| Formula | Space group | System | Functional | Remark | Result | experiment |
|---|---|---|---|---|---|---|
| PdNiAg2 | Pmmm | (1 1 0) surface, d_slab = 6.9 Å | EAM (force field) | - | surface energy per unit area 1.16 J m-2 | - |
| Pt2Ni6GeSi3 | Pm | Ga substituting for Si (site 1 of 3), 1 in 6 | PBEsol | - | ΔE_sub 0.18 eV | - |
| RbSO2F | P21/m | (0 0 1) surface, d_slab = 20.4 Å | PBE | - | calculated min. direct gap 4.072 eV | - |
| Ni | Fm-3m | - | PBE | - | average volume per atom 10.9 Å³ per atom | volume = 10.94 Å³/atom (293 K, diffraction) |
| HfTa2C3 | - | (001)-oriented film, ~10 Å slab cut parallel to the {110} planes of the cubic parent structure | PBE | - | workfunction 4.29 eV | - |
| LaFeSi | P4/nmm | - | MACE-MPA-0 (machine-learned potential) | - | average volume per atom 19.5 Å³ per atom | - |
| Th2SeS5 | Pm | - | r2SCAN+D3(BJ) | - | calculated min. direct gap 2.217 eV | - |
| MoWS4 | P-6m2 | neutral W on the Mo site (W_Mo), supercell size: 24 atoms | LDA | - | calculated largest spacing between adjacent energy levels near the Fermi level 0.726 eV; calculated occupied-unoccupied gap 0.726 eV | undoped MoWS4 (alloy, P63/mmc): band gap = 1.4 eV (photoluminescence at ambient conditions) |
| Ca3Ag3AsP2 | P3 | neutral P vacancy (V_P) (next to 3 Ag and 6 Ca), relative to the pure elements, supercell of 27 atoms | SevenNet-l3i5 (machine-learned potential) | - | defect formation energy 2.39 eV | - |
| Ga4PAs2Sb | Cm | (0 1 0) surface, d_slab = 10.3 Å | PBE | - | surface energy per unit area 0.52 J m-2 | - |
| In4Ga2P3Sb2As | Cm | - | r2SCAN | doubtful: it includes the strain energy of another functional's geometry | mixing enthalpy with respect to Cm In4Ga2P3Sb3 and Cm In4Ga2P3As3 10.62 meV per atom | - |
| Y2Al3SnSi | Cm | In-for-Sn substitution (In_Sn), 1 in every 4 substituted | r2SCAN | - | ΔE_sub 0.24 eV | - |
| WMoSi4 | Cmmm | (0 1 0) surface, d_slab = 11.7 Å | PBEsol | - | nearest-neighbor distance averaged over all atoms 2.550 Å; separation of the film's two opposite outermost atomic planes 10.25 Å; shortest nearest-neighbor distance 2.507 Å | - |
| AuHg3O2 | Pmma | - | MACE-MPA-0 (machine-learned potential) | doubtful: it includes the strain energy of another functional's geometry | formation energy per atom -0.15 eV per atom | - |
| SnHfO3 | R-3 | two-dimensional structure, layer count 1 | LDA | - | E_vac − E_CBM 2.26 eV | - |
| Ba2CdAs2 | Cmc21 | (1 0 0) surface, d_slab = 6.8 Å | PBEsol | - | nearest-neighbor distance averaged over all atoms 2.837 Å; separation of the film's two opposite outermost atomic planes 6.096 Å; shortest nearest-neighbor distance 2.539 Å | - |
| CoAuIn4 | R-3m | (11-20) surface, d_slab = 6.8 Å | PBE | - | DOS within ~0.2 eV of EF 0.716 states/eV per atom | - |
| TiNbO4 | I-4m2 | Zr-for-Ti substitution (Zr_Ti), 1 in every 5 substituted | AM05 | doubtful | DOS within ~0.4 eV of EF 0.508 states/eV per atom | - |
| Ge2SiN4 | P21/m | - | PBE | - | unit-cell parameter a 7.938 Å; unit-cell parameter b 3.045 Å; length of lattice vector c 7.970 Å; D_calc 4.547 g/cm³; nearest-neighbor distance averaged over all atoms 1.788 Å; angle between the a and c axes of the conventional cell 119.6 deg | - |
| B2PN | P-4m2 | - | SCAN | - | calculated largest spacing between adjacent energy levels near the Fermi level 0.723 eV; calculated occupied-unoccupied gap 0.723 eV | - |
| LiAg2 | P2/m | (0 0 1) surface, d_slab = 6.9 Å | PBEsol | - | surface energy per unit area 0.91 J m-2 | - |
| paraguanajuatite (Bi2Se3) | - | two-dimensional structure, number of layers: 2 | LDA | - | E_vac − E_CBM 5.16 eV | - |
| tetragonal BiOCl | P4/nmm | two-dimensional structure, layer count 1 | r2SCAN+D4 | - | VBM depth below vacuum 7.77 eV | - |
| MgTe | P6422 | (10-10) surface, d_slab = 10.3 Å | HSE06@PBE | - | VBM depth below vacuum 6.02 eV | - |
| MoCoSi | F-43m | - | revPBE | doubtful | DOS within ~0.4 eV of EF 1.126 states/eV per atom; spin polarisation near the Fermi level 7.67 % | - |
| xenotime YPO4 | I41/amd | (1 1 0) surface, d_slab = 12.2 Å | r2SCAN | - | nearest-neighbor distance averaged over all atoms 1.667 Å; separation of the film's two opposite outermost atomic planes 11.55 Å; shortest nearest-neighbor distance 1.529 Å | - |
| TlSe-type TlS | - | - | r2SCAN | - | average volume per atom 26.8 Å³ per atom | volume = 25.76 Å³/atom (diffraction) |
| KMnS2 | C2/c | (0 0 1) surface, d_slab = 4.9 Å | revPBE | - | E_vac − E_CBM 2.63 eV | - |
| GeTe3S | Cm | two-dimensional structure, number of layers: 2 | rev-vdW-DF2 | - | DOS within ~0.2 eV of EF 0.293 states/eV per atom | - |
| A7 Sb | - | neutral single vacancy (V_Sb), relative to the pure elements, supercell of 32 atoms | PBE | - | defect formation energy 1.41 eV | Sb (rhombohedral, R-3m): vacancy formation energy = 1.4 eV |
| ThAl2 | P6/mmm | (11-20) surface, d_slab = 8.8 Å | r2SCAN | - | workfunction 4.13 eV | - |
| zinc-blende InSb | - | (1 1 0) surface, d_slab = 13.8 Å | optB88-vdW | doubtful: it includes the strain energy of another functional's geometry | surface energy per unit area 0.49 J m-2 | - |